At the DFT-PBEsol level, the (0001) surface of hcp Ba (P63/mmc) (7.1 Å film) shows a density of states within about 0.2 eV of the Fermi energy of 1.967 states/eV per atom.
At the sX-LDA level, Ru<sub>Ge</sub> in GeMgO<sub>3</sub> ilmenite (12.5% Ru) shows a calculated largest spacing between adjacent energy levels near the Fermi level of 2.435 eV, a calculated HOMO-LUMO gap of 2.435 eV, a total magnetization of the cell of 2 μ_B and a max. atomic spin moment m<sub>s</sub> of 1.800 μ_B. In experiments on undoped GeMgO3 (Pbca), the optical gap is 5.68 eV (polycrystal, 295 K, diffuse reflectance).